DFT results

Crystal & Symmetry & Case & measured & Method & Remark & Result \\
\hline
Mn$_3$FeV$_2$Al$_2$ intermetallic & Fmmm, no. 69 & - & - & MACE-MPA-0 (machine-learned potential) & - & enthalpy of formation -0.31 eV/atom \\
URhSi$_5$ (uranium rhodium silicide) & P4/mmm, no. 123 & - & - & HSE06 hybrid DFT & - & enthalpy of formation -0.33 eV/atom \\
Fe$_7$Ni intermetallic & Pmmm, no. 47 & (100) in-plane biaxial strain of -1% & - & DFT (PBEsol) & - & cell length a 2.843 angstrom; lattice constant b 3.914 angstrom; lattice parameter c 7.841 angstrom; ρ 8.558 g/cc; mean nearest-neighbor separation 2.412 angstrom; minimum distance from Ni to its nearest neighbors 2.419 angstrom \\
Pt$_5$Ag$_3$ intermetallic & Amm2, no. 38 & (001) in-plane biaxial strain of +0.5% & - & PET-OMat-S (machine-learned potential) & - & cell volume per atom 16.3 Å3/atom \\
C$_5$H$_8$F$_4$N$_2$O & C2/c, no. 15 & external pressure of 1 GPa & - & r2SCAN+D3(BJ) & - & lowest zone-centre optic mode frequency (negative when imaginary) 24.55 cm^-1 \\
V$_4$Ni intermetallic & Fmmm, no. 69 & external pressure of 12 GPa & - & r2SCAN+rVV10 & - & DOS near E$_F$ (about ±0.2 eV) 1.258 states/eV per atom \\
ordered Ta$_{0.5}$Nb$_{0.5}$ & Pmm2, no. 25 & - & - & r2SCAN meta-GGA & - & DOS near E$_F$ (about ±0.4 eV) 1.341 states/eV per atom; energy relative to the ordered Fd$\bar{3}$m structure -2.552 meV atom⁻¹ \\
9R-ZnS & R3m, no. 160 & - & ZnS (F-43m): shear modulus = 31.5 GPa (295 K, Voigt-Reuss-Hill average of measured elastic constants), Young's modulus = 74.5 GPa (Cleartran grade) & Stillinger-Weber (force field) & - & isotropic shear modulus μ (Hill approximation) 22.21 GPa; Young's modulus (Voigt–Reuss–Hill average) 60.97 GPa; elastic stiffness constant C$_{11}$ 111.0 GPa; elastic stiffness constant C$_{12}$ 64.94 GPa; elastic stiffness constant C$_{13}$ 63.15 GPa; elastic stiffness constant C$_{33}$ 111.4 GPa \\
W$_2$TaS$_4$Te$_2$ & P3m1, no. 156 & - & - & HSE06+D3(BJ) & - & DOS near E$_F$ (about ±0.2 eV) 0.240 states/eV per atom \\
MnTe$_2$ (manganese telluride) & Fd$\bar{3}$m, no. 227 & - & MnTe2 (Pa-3): formation enthalpy = -124.7 kJ/mol, or -0.4308 eV/atom (powder, 298 K, EMF with liquid electrolyte) & DFT-LDA & doubtful: it includes the strain energy of another functional's geometry & enthalpy of formation -0.01 eV/atom \\
Mn2FeNi6 & C2/m & - & - & SevenNet-0 (machine-learned potential) & without LO-TO splitting & top zone-centre optical mode 255 cm^-1 \\
rutile VO2 & P42/mnm & +1.5% uniaxial strain along [110] & - & rMGGAC & - & near-E$_F$ spin polarization 100 %; maximum local spin moment 1.153 μB \\
BaSr$_2$CaTe$_4$ (barium strontium calcium telluride) & P2/m, no. 10 & - & - & HSE06 hybrid DFT & doubtful & average electron effective mass 0.34 m_0 \\
CuIn$_2$Bi intermetallic & R3m, no. 160 & (0001) in-plane biaxial strain of -1.2% & - & SevenNet-0 (machine-learned potential) & - & cell volume per atom 25.1 Å3/atom \\
HfTa$_3$ intermetallic & Fm$\bar{3}$m, no. 225 & - & - & sX-LDA & - & DOS near E$_F$ (about ±0.2 eV) 1.350 states/eV per atom; average Fermi velocity 5.550 10⁵ m/s \\
KInI3 & R3 & - & - & WC & - & theoretical direct gap E$_g$,dir 0.754 eV \\
Ca2Ru2Zn & Immm & - & - & DFT (PBEsol) & - & DOS near E$_F$ (about ±0.2 eV) 0.393 states/eV per atom \\
ZnGaF5 & Immm & -3% uniaxial strain along [100] & - & r2SCAN meta-GGA & doubtful: two programs disagree under PBEsol & strain energy 9.249 meV atom⁻¹ \\
WV$_2$C (tungsten vanadium carbide) & Cmcm, no. 63 & +1% [100] uniaxial strain & - & r2SCAN meta-GGA & - & cell volume per atom 11.3 Å3/atom \\
CuMoO4 & P2/c & - & - & DFT (PBEsol) & - & net magnetization 0.16 μ_B/atom \\
Ru$_2$PtAl$_3$ intermetallic & P4/mmm, no. 123 & - & - & r2SCAN meta-GGA & - & cell volume per atom 13.5 Å3/atom \\
C$_2$H$_6$Cl$_5$TaTe & Cmc2$_1$, no. 36 & - & - & rVV10 & - & hole eff. mass (directional harmonic avg.) 1.540 m_0 \\
Ag$_4$Ga intermetallic & I$\bar{4}$2m, no. 121 & - & - & BEEF-vdW & - & cell volume per atom 20.1 Å3/atom \\
Cu$_2$In$_2$S$_3$Te & C2, no. 5 & external pressure of 3 GPa & - & DFT (PBEsol) & - & cell volume per atom 21.8 Å3/atom \\
N & P6$_3$/mmc, no. 194 & (0001) in-plane biaxial strain of -2% & - & HSE06+D3 & doubtful: two programs disagree under rev-vdW-DF2 & cell volume per atom 21.0 Å3/atom \\
Cu$_3$Co$_4$Ru intermetallic & Cm, no. 8 & - & - & DFT (PBEsol) & - & net magnetization 0.84 μ_B/atom \\
Mg$_3$GeS$_2$Se$_2$ & Cmmm, no. 65 & - & - & PET-OMat-S (machine-learned potential) & - & cell volume per atom 20.1 Å3/atom \\
As4SO7 & P-1 & at 6 GPa & - & rev-vdW-DF2 & - & hole eff. mass (directional harmonic avg.) 1.084 m_0 \\
SrRuO$_3$ (strontium ruthenium oxide) & Pnma, no. 62 & - & a = 5.534 Å (300 K, neutron powder diffraction, on the paper's own axes), density = 6.484 g/cm³ (orthorhombic) & DFT (PBEsol) & - & cell length a 5.512 angstrom; lattice constant b 7.815 angstrom; lattice parameter c 5.533 angstrom; ρ 6.595 g/cc; mean nearest-neighbor separation 2.079 angstrom \\
GeO$_2$ & Pbca, no. 61 & - & GeO2 (rutile, P42/mnm): band gap = 4.68 eV & DD-r2SCANH & - & theoretical direct gap E$_g$,dir 5.131 eV \\
RbHg$_2$InTe$_4$ (rubidium mercury indium telluride) & I222, no. 23 & - & - & evGW@r2SCAN & - & theoretical energy gap 2.65 eV \\
Zr$_6$CuSn intermetallic & Pm$\bar{3}$, no. 200 & - & - & DFT (PBEsol) & - & DOS near E$_F$ (about ±0.2 eV) 0.680 states/eV per atom \\